Simulation summary

At the DFT (PBEsol) level, Ti2CoNiSi2 (space group Pmc21, orthorhombic) (remark: doubtful: the average over energy may be far from the value at the Fermi level itself, and can even change the other way) shows a mean density of states in a window of roughly ±0.4 eV centred on EF of 0.726 states/eV per atom.

At the PET-MAD-S 1.6+D3(BJ) (machine-learned potential) level, In2TeSe (space group P2/m, monoclinic) shows a Hill-averaged shear modulus GH of 13.27 GPa, a polycrystalline Young's modulus (Hill) of 33.96 GPa, a maximum zone-centre vibrational frequency of the computational cell of 221.6 cm-1, an E_mix (ref. InTe and InSe, both R-3m) of 9.42 meV per atom and a ν_VRH of 0.279.

According to r2SCAN+D3(BJ), neutral antisite Sb on the S sublattice (Sb_S) (site 1 of 2) in Sb6S2Se3Te4 (space group P1, triclinic) (30-atom cell, μi = μi(pure element)) (remark: doubtful: it includes the strain energy of another functional's geometry) has a formation energy E_f of 1.27 eV.

According to DFT (PBEsol), the (11-20) surface of BaCaAu2As2 (space group P-3m1) (8.9 Å film) has a work function φ of 3.41 eV.

According to PET-OMat-S (machine-learned potential), CoPt2Cu (space group P4/mmm, tetragonal) has a c44 of 97.00 GPa, a ν_VRH of 0.315, an isotropic aggregate VP of 4.325 km/s, a polycrystalline shear wave velocity of 2.248 km/s and a Debye temperature derived from elastic moduli of 313.4 K.

At the DFT (r2SCAN) level, Mg2ZnCdS3Se (space group P4/mmm, tetragonal) shows a mean density of states in a window of roughly ±0.4 eV centred on EF of 0.064 states/eV per atom, a Hill-averaged shear modulus GH of 47.11 GPa, a polycrystalline Young's modulus (Hill) of 118.3 GPa, a c11 of 140.1 GPa, a c12 of 50.73 GPa and a c13 of 50.83 GPa.

According to HSE03, a two-dimensional crystal of Hf4ZrSe8Te2 (space group Cm, monoclinic) (1-layer) has a calculated band gap Eg of 0.37 eV.

According to DFT (r2SCAN), a neutral vacant Se site (Va_Se) (site 3 of 3) in MgPb4Se5 (space group C2/m, monoclinic) (30-atom cell, μi = μi(pure element)) has a formation energy E_f of 2.76 eV.

According to DFT (PBEsol), the (1 1 0) surface of Ca2AgIn (space group Pmma, orthorhombic) (t_film = 9.1 Å) has a ⟨dNN⟩ of 3.054 Å, a distance between the top and bottom atomic planes of the slab of 7.821 Å and a shortest nearest-neighbor distance of 2.928 Å.

At the hybrid DFT (HSE06) level, the (0 0 1) surface of CaMgPd (space group Pnma, orthorhombic) (t_film = 12.6 Å) shows a mean density of states in a window of roughly ±0.2 eV centred on EF of 0.366 states/eV per atom.

According to DFT-LDA, MnFe2Si (space group Fm-3m, cubic) has a mean density of states in a window of roughly ±0.4 eV centred on EF of 0.899 states/eV per atom, a spin polarization near EF of 77.81 % and a largest atomic spin magnetic moment of 2.331 Bohr magnetons.

At the SevenNet-0 (machine-learned potential) level, a Cd-on-Cu substitution (Cd_Cu) (next to 1 Co, 1 Cu and 6 Sn) in CoAu2Cu3Sn6 (space group P3m1, trigonal) (sublattice concentration 1/9) shows a substitution energy of 0.17 eV.

According to hybrid DFT (HSE06), the (100) surface of Hf2Co2In (space group P4/mbm) (3.5 Å film) (remark: doubtful: it includes the strain energy of another functional's geometry) has a γ_surf of 1.92 J m⁻².

In experiments on BaSi2 (P4332), a = 6.715 Å (cubic SrSi2 type, metastable phase). In experiments on BaSi2 (orthorhombic BaSi2 type, Pnma), the density is 3.68 g/cm³. According to DFT (r2SCAN), cubic BaSi2 has an a-axis lattice constant of 6.740 Å, a D_calc of 4.198 g/cm³, a ⟨dNN⟩ of 2.766 Å and a shortest nearest-neighbor distance of 2.451 Å.

According to DFT-LDA, the (1 1 0) surface of Rh2In5 (space group C2/m, monoclinic) (t_film = 11.1 Å) (remark: doubtful: it includes the strain energy of another functional's geometry) has a γ_surf of 1.30 J m⁻².

According to DFT (r2SCAN), Tl2Pb2Se3 (space group P-1, triclinic) has an a-axis lattice constant of 4.357 Å, a lattice parameter b of 7.032 Å and a lattice parameter c of 7.600 Å.

In experiments on URu2Si2 (I4/mmm), the ordered moment is 0.03 μB (for U, approximate saturation moment). At the PBEsol+SOC level, URu2Si2 (space group I4/mmm, tetragonal) (remark: not the ground state) shows a mean density of states in a window of roughly ±0.2 eV centred on EF of 1.140 states/eV per atom, a largest atomic spin magnetic moment of 1.276 Bohr magnetons and a max. abs. orbital moment on a single atom of 1.977 Bohr magnetons.

According to DFT (PBEsol), a Mn-on-Ti substitution (Mn_Ti) (site 1 of 2) in Zr2Ti4NbN7 (space group Immm, orthorhombic) (with 25% manganese) has a mean density of states in a window of roughly ±0.4 eV centred on EF of 0.444 states/eV per atom, a spin polarization near EF of 4.47 %, a net spin magnetic moment per cell of 3.354 Bohr magnetons and a largest atomic spin magnetic moment of 3.042 Bohr magnetons.

At the MACE-MPA-0 (machine-learned potential) level, Y6As5Bi (space group C2/m) shows a ΔEf of -1.42 eV atom⁻¹.

At the optPBE-vdW level, BaPdSeS (space group P21/m, monoclinic) shows a Hill-averaged shear modulus GH of 16.50 GPa, a polycrystalline Young's modulus (Hill) of 43.30 GPa, a maximum zone-centre vibrational frequency of the computational cell of 286.8 cm-1, an E_mix (ref. BaPdS2 and BaPdSe2, both Cmcm) of 3.868 meV per atom, a ν_VRH of 0.312 and an isotropic aggregate VP of 3.361 km/s.

According to DFT (r2SCAN), the (1 1 0) surface of TiWN (space group I41md, tetragonal) (t_film = 4.5 Å) has a γ_surf of 3.05 J m⁻².

At the DFT (r2SCAN) level, the (110) surface of La5As4Bi (space group I4/mmm) (12.4 Å film) shows a work function φ of 3.78 eV.

According to r2SCAN+SOC, the (1 0 0) surface of MgGa2GeN4 (space group I-42m, tetragonal) (t_film = 4.6 Å) has a work function φ of 5.84 eV.

According to DFT (PBEsol), the (110) surface of Sc2NiGa (space group P4/mmm) (4.5 Å film) has a γ_surf of 1.44 J m⁻².

At the DFT (PBEsol) level, CoPt4Cu7 (space group P2/m) shows a ΔEf of -0.07 eV atom⁻¹.

According to HSEsol, the (11-20) surface of LiBaP (space group P63/mmc, hexagonal) (t_film = 4.5 Å) has a calculated smallest direct gap of 0.710 eV.

At the DFT (r2SCAN) level, Cs4Sb2O5 (space group Cm) shows a V/N of 27.4 Å^3/atom.

According to hybrid DFT (HSE06), a neutral vacant Zr site (Va_Zr) (site 2 of 2) in MgZr3N (space group Pmmm, orthorhombic) (supercell size: 30 atoms) has a mean density of states in a window of roughly ±0.4 eV centred on EF of 0.484 states/eV per atom.

According to DFT-LDA, the (1 0 0) surface of Nb6MoRu (space group I4/mmm, tetragonal) (t_film = 11.3 Å) has a mean density of states in a window of roughly ±0.2 eV centred on EF of 0.918 states/eV per atom.

At the r2SCAN+D3(BJ)-ATM+SOC level, the (100) surface of HfZrAg (space group I4mm) (8.0 Å film) shows a calculated band gap Eg of 0.00 eV.

According to vdW-DF3-opt1, a neutral B interstitial in Mg3Y3AuAgCu (space group P3) (27-atom cell, from the pure elements) (remark: doubtful: it includes the strain energy of another functional's geometry) has a formation energy E_f of 0.78 eV.

When Zn2In2S5 (R3m) is measured, the volume is 22.00 Å³/atom (diffraction). At the rev-vdW-DF2 level, Zn2In2S5 (space group R3m, rhombohedral) shows a V/N of 22.2 Å^3/atom.